{"formula": "2H-silicon", "xc": "spline MEAM (force field)", "remark": "without LO-TO splitting", "top zone-centre optical mode [cm-1]": 509, "expt.": "highest zone-centre phonon = 516 cm⁻¹ (4-layer polytype, powder, Raman at room temperature)"}
{"formula": "Ba2LaTaS6", "sg": "No. 148", "xc": "DFT-PBEsol", "remark": "without LO-TO splitting", "top zone-centre optical mode [cm-1]": 420}
{"formula": "Ca2AuCuP2", "sg": "P-6m2", "case": "+0.5% biaxial strain in the (10-10) plane", "xc": "DFT-HSE06", "remark": "without LO-TO splitting", "top zone-centre optical mode [cm-1]": 284}
{"formula": "NiAs-type niobium monosulfide", "xc": "DFT-PBEsol", "remark": "without LO-TO splitting", "top zone-centre optical mode [cm-1]": 398}
{"formula": "ZrRuTe", "sg": "F-43m", "case": "+2.4% uniaxial strain along [111], other dimensions held", "xc": "N12", "remark": "without LO-TO splitting", "top zone-centre optical mode [cm-1]": 216}
{"formula": "Ta5Cr", "sg": "No. 123", "xc": "SevenNet-l3i5 (machine-learned potential)", "remark": "without LO-TO splitting", "top zone-centre optical mode [cm-1]": 249}
{"formula": "Al5As2Bi3", "sg": "No. 160", "xc": "DFT-r2SCAN", "remark": "without LO-TO splitting", "top zone-centre optical mode [cm-1]": 353}
{"formula": "B2 MnZn", "sg": "Pm-3m", "case": "on the lattice of MnAl", "xc": "HISS", "remark": "without LO-TO splitting", "top zone-centre optical mode [cm-1]": 215}
{"formula": "1T-niobium ditelluride", "case": "+0.75% [11-20] uniaxial strain", "xc": "r2SCAN+D3(BJ)", "remark": "without LO-TO splitting", "top zone-centre optical mode [cm-1]": 263, "expt.": "unstrained NbTe2 (monoclinic distorted 1T, C2/m): highest zone-centre phonon = 254.1 cm⁻¹ (Raman spectroscopy)"}
{"formula": "coesite (silica)", "xc": "DFT-PBEsol", "remark": "without LO-TO splitting", "top zone-centre optical mode [cm-1]": 1195, "expt.": "SiO2 (rutile (stishovite), P42/mnm): highest zone-centre phonon = 967 cm⁻¹ (Raman scattering)"}
{"formula": "Y2SSe2", "sg": "No. 12", "xc": "DFT-PBEsol", "remark": "without LO-TO splitting", "top zone-centre optical mode [cm-1]": 271}
{"formula": "Mo2Al", "sg": "No. 63", "xc": "DFT-HSE06", "remark": "without LO-TO splitting", "top zone-centre optical mode [cm-1]": 359}